Simulation summary

Formula  Symmetry  observed  Theory  Atomic volume [A^3/atom]
UNi$_2$  No. 63  UNi2 (P63/mmc): volume 14.69 Å³/atom (diffraction)  optPBE-vdW  15.6